Crystal, Space group, Method, Volume per atom [Å3/atom], experimental value
Al2NiS4, #156, r²SCAN, 19.2, -
Nb3TiC2, #6, r²SCAN+rVV10, 13.7, -
TcMnBa2O6, #187, r²SCAN+U, 14.3, -
Fe2CeB5C, #44, PBE, 8.8, -
GaPt2Dy, #62, PBE, 18.5, -
elpasolite ScNaK2F6, -, r²SCAN+rVV10, 14.7, volume = 15.20 Å³/atom (diffraction)
AlSr2LiGe2, #44, r²SCAN, 25.6, -
Pt3BiSe5, #159, PBEsol, 20.9, -
RbHoSe2, R-3m, PBE, 30.8, "volume = 29.92 Å³/atom (273 K, diffraction)"
PbCs, #15, r²SCAN, 51.3, -
Al4Co3Fe2W, #166, r²SCAN, 11.9, -
Sn3NbK, #221, r²SCAN, 31.9, -
RuMnLaO6, #149, r²SCAN+U, 12.9, -
thortveitite-type Sc2Ge2O7, #12, r²SCAN, 12.5, -
CH3Br, #36, r²SCAN+D4, 13.2, -
V2Ti5B12, #71, r²SCAN, 8.6, -